Ti2 W3 (R-3m) by RPA@r2SCAN -> formation energy -0.01 eV/atom
Ag1 C2 Zr3 (P6₃/mmc) by PET-OMat-S (machine-learned potential) -> formation energy -0.67 eV/atom
Zr2WReS8 (Pmm2) by rev-vdW-DF2 -> formation energy -1.11 eV/atom
Cu1 Ni2 Sb1 (P4/mmm) by LDA -> formation energy -0.09 eV/atom
O4 Sc1 W1 (Cmmm) by LDA (remark: doubtful: it includes the strain energy of another functional's geometry) -> formation energy -3.01 eV/atom
Ca1 Cd1 O6 W1 Zn1 (R3) by LDA -> formation energy -2.32 eV/atom
Ca1 In2 O6 Sn1 (R-3) by SevenNet-0 (machine-learned potential) -> formation energy -1.93 eV/atom
Cr1 Cu1 Pt6 (Fm-3m) by r²SCAN (remark: doubtful: it includes the strain energy of another functional's geometry) -> formation energy -0.20 eV/atom
As4 Te5 (P2₁/m) by r2SCAN+D3(BJ) -> formation energy 0.07 eV/atom
Co1 Hf1 Pd2 Si4 (Pm) by HSE (remark: doubtful: it includes the strain energy of another functional's geometry) -> formation energy -0.47 eV/atom
Cu3 In4 (C2/m) by LDA (remark: doubtful: it includes the strain energy of another functional's geometry) -> formation energy 0.07 eV/atom
As2 In3 Na1 Se2 (P-4m2) by LDA -> formation energy -0.49 eV/atom
Hf1 O6 Sn2 Sr1 (F-43m) by r2SCAN+rVV10 -> formation energy -2.58 eV/atom
Co2 Ge3 Hf2 Si1 (Amm2) by HSE -> formation energy -0.29 eV/atom
YMg2La (Fm-3m) by PET-OMat-S (machine-learned potential) -> formation energy -0.11 eV/atom
Li1 O6 Sn2 Ti1 (I4/m) by GGA-PBEsol -> formation energy -1.76 eV/atom
Be1 Ge1 P1 Sb1 (Cc) by PET-MAD-S 1.6 (machine-learned potential) -> formation energy -0.12 eV/atom
B1 In1 Ir2 (Cmcm) by MS1 (remark: doubtful: it includes the strain energy of another functional's geometry) -> formation energy -0.10 eV/atom
Cd2 Hg1 O3 (C2/m) by MACE-MPA-0 (machine-learned potential) -> formation energy -0.85 eV/atom
Co2 Ga1 Nb2 P1 (I-42d) by r²SCAN -> formation energy -0.60 eV/atom
Ge1 P1 Tl1 (P3m1) by GGA-PBEsol -> formation energy 0.15 eV/atom
Mn5 Mo1 Si2 (P-4m2) by PET-OMat-S (machine-learned potential) -> formation energy -0.28 eV/atom
Br4 C6 F8 N2 O6 (P-1) by vdW-DF (remark: doubtful: it includes the strain energy of another functional's geometry) -> formation energy -0.67 eV/atom
Al1 Co1 Fe1 Ga1 Ni2 Zr2 (Pmm2) by GGA-PBEsol -> formation energy -0.49 eV/atom
As1 Cl4 Rb1 (C2) by rev-vdW-DF2 (remark: doubtful: it includes the strain energy of another functional's geometry) -> formation energy -1.28 eV/atom
Mo2 Re1 S4 Se2 (Cm) by rev-vdW-DF2 -> formation energy -0.71 eV/atom
Bi2 Ge1 Te4 (R3m), R3m-type order, 30% pairs of dissimilar atoms by LDA (remark: doubtful: it includes the strain energy of another functional's geometry) -> formation energy -0.17 eV/atom; vs experimental value: Bi2 Ge1 Te4 (R-3m): formation enthalpy -149.8 kJ/mol, or -0.2218 eV/atom (powder, 298 K, EMF of concentration cells)
Ni1 Pd1 Pt1 Te6 (P312) by RPA@r2SCAN (remark: doubtful: it includes the strain energy of another functional's geometry) -> formation energy -0.31 eV/atom
Ti3Au5 (P4/mmm) by r²SCAN -> formation energy -0.46 eV/atom
Au2Ag2Ga (Cmcm) by SG4 -> formation energy -0.06 eV/atom
Ir5 Mn1 Nb2 (Amm2) by vdW-DF-cx (remark: doubtful: it includes the strain energy of another functional's geometry) -> formation energy -0.53 eV/atom
CoNiRu6 (Cmmm) by PET-OMat-S (machine-learned potential) -> formation energy 0.46 eV/atom